hexagonal Mg2Co3Ga (10-10) surface in P63/mmc, hexagonal, film thickness 4.2 Å
functional: HSE
computed band gap: 0.0 eV

orthorhombic UB2C (001) surface, film thickness 12.2 Å
functional: PET-MAD-S 1.6 (machine-learned potential)
γ_surf: 3.0 J m-2

monoclinic Ga3AlPAs3 in Pc, monoclinic, neutral interstitial gallium (Ga_i), 32-atom simulation cell, with respect to the elemental phases
functional: LAK
remark: doubtful: it includes the strain energy of another functional's geometry
formation energy: 3.4 eV

tetragonal Co2ZrGe2 in I4/mmm, tetragonal
functional: MACE-MPA-0 (machine-learned potential)
volume per atom: 15 A^3/atom

Ti3Nb3Ir2 in R32, neutral Ir-on-Ti antisite, 32-atom cell
functional: GGA-PBEsol
DOS within ~0.4 eV of EF: 0.811 states/eV per atom

LaPb in I41/amd
functional: HSE
DOS within ~0.2 eV of EF: 0.537 states/eV per atom
avg. Fermi velocity vF: 5.461 10⁵ m/s

hexagonal HfRhGe in P-62m, hexagonal
functional: r2SCAN+SOC
remark: doubtful: it includes the strain energy of another functional's geometry
ΔHf: -0.9 eV atom⁻¹

rhombohedral Ag3Cu in R-3m, rhombohedral
functional: HSE
remark: doubtful: it includes the strain energy of another functional's geometry
ΔHf: 0.1 eV atom⁻¹

monoclinic Ti2Te3 (100) surface in C2/m, monoclinic, film thickness 6.0 Å
functional: LDA
DOS within ~0.2 eV of EF: 0.910 states/eV per atom

orthorhombic GeSe2 in Fdd2, orthorhombic, substitutional scandium impurity at the germanium site (Sc_Ge) (site 1 of 2), 1 in every 12 substituted
functional: DD-RSH-CAM
computed largest gap near EF: 1.134 eV
computed HOMO-LUMO energy gap ΔEHL: 0.000 eV
largest local magnetic moment (spin contribution): 0.170 μB
lab value: undoped GeSe2 (amorphous): optical gap 2.2 eV (optical absorption)

tetragonal Co3CuAl4 in P4/mmm, tetragonal, neutral cobalt-site vacancy (V_Co) (site 2 of 2), supercell size: 32 atoms
functional: GGA-PBEsol
DOS within ~0.4 eV of EF: 0.432 states/eV per atom

trigonal AgGaP2Se6 in P-31c, trigonal, sheet, 1L
functional: HSE06+D3
cleavage energy: 0.2 J m-2

trigonal Ti2TaAlC2 in P-3m1, trigonal
functional: PET-OMat-S (machine-learned potential)
G_VRH: 124.0 GPa
Young's modulus E in the Hill approximation: 299.1 GPa
elastic stiffness c11: 332.6 GPa
elastic stiffness c12: 82.40 GPa
elastic stiffness c13: 93.57 GPa
elastic stiffness c33: 319.8 GPa

hexagonal WMo2CrN4 (11-20) surface in P-6m2, hexagonal, film thickness 5.6 Å
functional: r²SCAN
electron work function: 4.4 eV

rhombohedral Cd3ZnS3Te in R3m, rhombohedral
functional: GGA-PBEsol
K0: 58 GPa

chalcopyrite CdSiAs2 in I-42d, Ge substituting for Cd, 1 in 10
functional: DD-r2SCANH
computed largest gap near EF: 0.790 eV
computed HOMO-LUMO energy gap ΔEHL: 0.790 eV
lab value: undoped CdSiAs2 (I-42d): band gap 1.55 eV

monoclinic La6PSb5 (010) surface in C2/m, monoclinic, film thickness 6.8 Å
functional: MACE-MPA-0 (machine-learned potential)
γ_surf: 0.9 J m-2

TaNbMoP3 in Amm2, (010) surface, 9.8 Å film
functional: HSE
remark: doubtful: it includes the strain energy of another functional's geometry
γ_surf: 2.7 J m-2

rhombohedral Y3Mn3S8 in R-3m, rhombohedral, neutral manganese-site vacancy (V_Mn) (4-fold site), supercell size: 28 atoms
functional: HSE
remark: not the ground state
DOS within ~0.4 eV of EF: 0.126 states/eV per atom
electron spin polarization in an energy window around EF: 95.11 %
cell spin magnetic moment: 21 μB
largest local magnetic moment (spin contribution): 4.364 μB

Ba3Cr2O8 in R-3m, W substituting for Cr, 1 in 4
functional: r²SCAN
remark: doubtful: it includes the strain energy of another functional's geometry
substitution energy E_sub: -1.3 eV

Sc2HfNbGe2 in P-4m2
functional: optB88-vdW
DOS within ~0.4 eV of EF: 0.742 states/eV per atom

GaAl3P2As2 in Amm2, neutral As vacancy, 32-atom cell
functional: GGA-PBEsol
remark: doubtful
cell spin magnetic moment: 0.442 μB
largest local magnetic moment (spin contribution): 0.027 μB

orthorhombic La3Pd3Ge (010) surface in Imm2, orthorhombic, film thickness 10.8 Å
functional: r2SCAN+SOC
remark: doubtful: it includes the strain energy of another functional's geometry
γ_surf: 1.1 J m-2

monoclinic SrYAgSe3 in C2/m, monoclinic, neutral interstitial selenium (Se_i), supercell size: 36 atoms
functional: GGA-PBEsol
computed largest gap near EF: 0.561 eV
computed HOMO-LUMO energy gap ΔEHL: 0.561 eV

cubic CoFe (110) surface in Pm-3m, cubic, film thickness 4.0 Å
functional: TM
remark: doubtful: it includes the strain energy of another functional's geometry
γ_surf: 3.0 J m-2

monoclinic SbSeO in C2, monoclinic, sheet, N = 3 layers
functional: GGA-PBEsol
remark: doubtful
hole conductivity effective mass (directional harmonic mean): 3.261 mₑ

tetragonal Sr2CaSbBr3 in P4/mmm, tetragonal, neutral calcium on the strontium site (Ca_Sr), supercell size: 28 atoms
functional: r²SCAN
mean outward NN displacement Δr around the defect: -0.066 Å
largest displacement of a host atom: 0.070 Å

orthorhombic W4Re3MoSn4 in Amm2, orthorhombic
functional: r²SCAN
mass density: 14.10 g/cc
mean NN distance: 2.733 Å
lattice constant a: 4.469 Å
cell parameter along the b axis: 4.468 Å
unit-cell parameter c: 22.00 Å
average distance between Mo and its 13 nearest neighbours: 2.917 Å

cubic RuSn in Pm-3m, cubic, neutral hydrogen interstitial (H_i), in the tin-rich limit, using a cell of 32 atoms
functional: SevenNet-l3i5 (machine-learned potential)
formation energy: 0.7 eV

hexagonal Nb2WMoSe8 in P-6m2, hexagonal, substitutional bismuth impurity at the niobium site (Bi_Nb), 1 in every 6 substituted
functional: HSE06+D3(BJ)
DOS within ~0.4 eV of EF: 0.267 states/eV per atom

hexagonal ordered In0.25Al0.75Te in P63mc, hexagonal, substitutional gallium impurity at the aluminum site (Ga_Al) (site 2 of 3), 1 in every 18 substituted
functional: r2SCAN+D3(BJ)
computed largest gap near EF: 1.094 eV
computed HOMO-LUMO energy gap ΔEHL: 1.094 eV

monoclinic Ag2HgGeSe3Te in Cm, monoclinic
functional: GGA-PBEsol
computed band gap: 0.0 eV